{"formula": "chalcopyrite copper indium telluride", "xc": "r²SCAN", "ρ [g/cc]": 5.937, "mean nearest-neighbour (NN) spacing [angstrom]": 2.645, "a [angstrom]": 6.233, "lattice constant c [angstrom]": 12.48, "mean distance between the tellurium site and the 4 closest atoms [angstrom]": 2.706, "measured": "density 6.1 g/cm³ (chalcopyrite), a = 6.179, c = 12.36 Å"}
{"formula": "monoclinic GaIn₄P₅", "sg": "Cm", "case": "-3% isotropic strain within the (010) plane", "xc": "DFT-LDA", "conduction-band effective mass [m₀]": 0.08}
{"formula": "HgCuSTe", "sg": "P3m1", "xc": "MACE-MPA-0 (machine-learned potential)", "average volume per atom [Å3/atom]": 27}
{"formula": "B2 NiMn", "sg": "Pm-3m", "case": "on the lattice of NiAl", "xc": "GGA-PBEsol", "remark": "without LO-TO splitting", "highest phonon wavenumber at q = 0 (without LO–TO splitting) [cm⁻¹]": 261}